Calculated properties

crystal; symmetry; case; observed; theory; remark; ΔHf [eV atom⁻¹]
ZrCe3O8; P4/mmm; -; -; SevenNet-l3i5 (machine-learned potential); -; -3.4
TiHf3Se8; C2/m; -; -; PBE; doubtful: it includes the strain energy of another functional's geometry; -1.1
Al2Ga2N3Sb; Pm; -; -; PBE; doubtful: it includes the strain energy of another functional's geometry; -0.3
Ti3C2 MXene; P63/mmc; -; -; LAK; doubtful: it includes the strain energy of another functional's geometry; -0.8
Ti2BiNaO6; R3; -; -; PBE; -; -2.4
Cu2AgTaTi; I4mm; -; -; MACE-MPA-0 (machine-learned potential); -; 0.1
TaGeC2; P3m1; P3m1 order with 12% unlike pairs; -; MACE-MPA-0 (machine-learned potential); -; 0.2
Zn3Mg4O7; Imm2; -; -; AM05; doubtful: it includes the strain energy of another functional's geometry; -2.3
PtFe2Co; P4/mmm; -; -; SevenNet-l3i5 (machine-learned potential); not the ground state; -0.2
ReMo; Cmmm; -; -; PBE; -; 0.1
CuSbTeSe; R3m; -; -; RPBE; doubtful: it includes the strain energy of another functional's geometry; 0.0
alpha-PbF2; -; -; formation enthalpy = -664 kJ/mol (orthorhombic); PBE; doubtful: it includes the strain energy of another functional's geometry; -2.4
Mg2SSe; P3m1; -; -; MS2; doubtful: it includes the strain energy of another functional's geometry; -1.5
wurtzite BP; -; -; BP (F-43m): formation enthalpy = -115 kJ/mol (give or take 0.024, from β-rhombohedral boron and white phosphorus, at 298 K, by fluorine combustion calorimetry); SevenNet-l3i5 (machine-learned potential); -; -0.4
GaK3F6; Fm-3m; -; -; LDA; doubtful: it includes the strain energy of another functional's geometry; -3.0
Ag2ScAlO4; P-3m1; -; -; r2SCAN; -; -2.3
W2S3Se; P3m1; -; -; PET-OMAD-S (machine-learned potential); doubtful: it includes the strain energy of another functional's geometry; -0.8
In4PAs2Sb; P3m1; P3m1 order with 10% unlike pairs; -; PBE; doubtful: it includes the strain energy of another functional's geometry; -0.2
SrZn2As2; P4/nmm; -; -; SCAN; doubtful: it includes the strain energy of another functional's geometry; -0.5
GaInZnO4; R3m; -; -; r2SCAN; doubtful: it includes the strain energy of another functional's geometry; -1.9
RuZrBa2O6; P4/mmm; -; -; r2SCAN; -; -2.8
Al2GaScS6; R3; -; -; MACE-MPA-0 (machine-learned potential); -; -1.1
L12 LaPd3; Pm-3m; -; -; AM05; doubtful: it includes the strain energy of another functional's geometry; -0.7
NbTaLiKO6; R3; -; -; PBEsol; -; -2.7